Compound; Space group; System; Functional; Result; experimental value
Zn2SeCl2; P-3m1, No. 164; on the lattice of Zn2SCl2; TASK; calculated band gap 1.52 eV; -
cubic InN; -; -; AM05; volume 15.6 Å³ per atom; InN (P63mc): volume = 15.39 Å³/atom (diffraction)
NiBaO3; P6_3mc, No. 186; -1.5% uniaxial strain along [11-20]; mBEEF; "energy relative to the unstrained cell 1.582 meV/atom; uniaxial stress, positive in tension -2.112 GPa"; -
B-V2O5; C2/c, No. 15; -; HSE06 hybrid DFT; mean distance from V to its 6 nearest neighbours 1.911 Å; -